Simulation summary

| Formula | Symmetry | System | expt. | Functional | Remark | Result |
|---|---|---|---|---|---|---|
| BaCuBSe3 | C2/m, no. 12 | - | - | DFT (PBEsol) | - | formation energy -0.7 eV per atom |
| Bi2GaO4F | C2/m, no. 12 | - | - | DFT-LDA | - | hole mass (harmonic mean over directions) 0.980 m_e |
| Hg3Zn2S5 | Imm2 | - | - | DFT (PBEsol) | without LO-TO splitting | highest zone-center phonon frequency 312 cm⁻¹ |
| TaSi | I41md, no. 109 | - | - | DFT (PBEsol) | - | lowest optical phonon at the zone centre (negative if imaginary) 104.9 cm⁻¹ |
| RbTl2NbSe4 | I-42m, no. 121 | at 3 GPa | - | PBEsol+DMFT | - | largest lasting moment of a d shell in the paramagnet 0.038 μB; largest instantaneous moment of a d shell 1.672 μB |
| CSi2 | I-4m2, no. 119 | - | - | r2SCAN meta-GGA | - | density 2.896 g/cm³; mean distance to the nearest neighbour 1.995 Å; lattice constant a 3.301 Å; lattice constant c 14.35 Å; mean distance from the C site to its 4 nearest neighbours 1.946 Å |
| delafossite PtCoO2 | - | - | - | rSCAN | - | density of states within about 0.2 eV of the Fermi level 0.129 states/eV per atom |
| Ca2HfZrAs4 | P2/m, no. 10 | on the lattice of Ca2HfZrP4 | - | DFT (PBEsol) | - | calculated band gap 0.0 eV |
| Cu2Hg2In2TeS5 | P1 | - | - | DFT (PBEsol) | - | lowest optical phonon at the zone centre (negative if imaginary) 32.17 cm⁻¹ |
| BaAg2HfS4 | I222, no. 23 | - | - | DFT (PBEsol) | - | formation energy -1.1 eV per atom |
| GaAl5P6 | P-4m2, no. 115 | at 4 GPa | - | r2SCAN meta-GGA | - | lattice constant a 3.817 Å; lattice constant c 16.17 Å; density 2.752 g/cm³; mean distance to the nearest neighbour 2.336 Å; shortest distance from Al to its first shell of neighbours 2.334 Å; longest distance from Al to its first shell of neighbours 2.337 Å |
| Pb5S4Se | R3m, no. 160 | - | - | DFT-LDA | - | formation energy -0.4 eV per atom |
| Cs2Na2HgAs2 | R-3m, no. 166 | - | - | mBEEF | - | volume 39 Å³ per atom |
| BeMgSn2As4 | I-42m, no. 121 | - | - | r2SCAN meta-GGA | - | volume 25 Å³ per atom |
| AgCoSeS | Cm, no. 8 | - | - | r2SCAN+rVV10 | - | formation energy -0.4 eV per atom |
| lutetium oxyselenide | P-3m1, no. 164 | - | - | DFT (PBEsol) | - | calculated band gap 2.0 eV |
| InGa3AlSb5 | R3m, no. 160 | - | - | HISS | - | calculated band gap 0.7 eV |
| Cs2SeI4 | I4/mmm, no. 139 | -1.5% biaxial strain in the (001) plane | - | DFT (PBEsol) | - | static dielectric constant 7 |
| Li2GaScO4 | I-4, no. 82 | on the lattice of Li2GaAlO4 | - | HSE06+BSE | - | binding energy of the lowest direct exciton 0.735 eV; energy of the lowest bright exciton 5.857 eV; refractive index at 589 nm with excitons 1.879 |
| SrCuGe | P-6m2, no. 187 | - | - | HSE06 hybrid DFT | - | calculated band gap 0.0 eV |
| germanium monophosphide | P-3m1, no. 164 | - | GeP (tetragonal high-pressure phase (distorted NaCl), quenched, I4mm): density 4.9 g/cm³ (X-ray density) | rev-vdW-DF2 | - | density 4.217 g/cm³; mean distance to the nearest neighbour 2.382 Å; lattice constant a 3.712 Å; lattice constant c 6.837 Å; mean distance from the Ge site to its 4 nearest neighbours 2.407 Å |
| Rh2ZnIn | P4/mmm, no. 123 | on the lattice of Rh2ZnAl | - | r2SCAN+D3(BJ) | - | density of states within about 0.2 eV of the Fermi level 0.263 states/eV per atom; mean Fermi velocity 7.236 10⁵ m/s |
| bismuth indate | R3c, no. 161 | - | - | DFT-LDA | - | mean electronic relative permittivity 6.008; long-wavelength refractive index (mean over directions) 2.451; birefringence (extraordinary less ordinary index) -0.103 |
| W2IrCu | I4/mmm, no. 139 | - | - | MACE-MPA-0 (machine-learned potential) | - | shear modulus (Hill average) 107.8 GPa; Young's modulus (Hill average) 291.6 GPa; elastic constant C11 403.6 GPa; elastic constant C12 301.7 GPa; elastic constant C13 267.5 GPa; elastic constant C33 499.9 GPa |
| BaAgGa3 | Fmm2, no. 42 | - | - | HSE06 hybrid DFT | - | calculated band gap 0.0 eV |
| TiNbGaC | P63mc, no. 186 | - | - | DFT (PBEsol) | - | volume 14 Å³ per atom |
| Cd4Se2STe | Pm, no. 6 | - | - | TM | - | mean electron effective mass 0.09 electron masses |
| PtPd2 | Cmcm, no. 63 | -3% uniaxial strain along [001] | - | PET-OMat-S (machine-learned potential) | without LO-TO splitting | highest zone-center phonon frequency 209 cm⁻¹ |
| CdI2-type vanadium(IV) telluride | - | -1.5% biaxial strain in the (0001) plane | unstrained VTe2 (C2/m): volume 24.47 Å³/atom (diffraction) | r2SCAN+D3(BJ) | - | volume 25 Å³ per atom |
| InSeH | P1, no. 1 | - | - | MGGAC | - | calculated smallest direct gap 2.308 eV |
| Cd3Zn2Te5 | R3m, no. 160 | - | - | WC | - | formation energy -0.3 eV per atom |
| Cd4S3Se | Cm, no. 8 | - | - | Stillinger-Weber (force field) | - | lowest optical phonon at the zone centre (negative if imaginary) 88.15 cm⁻¹ |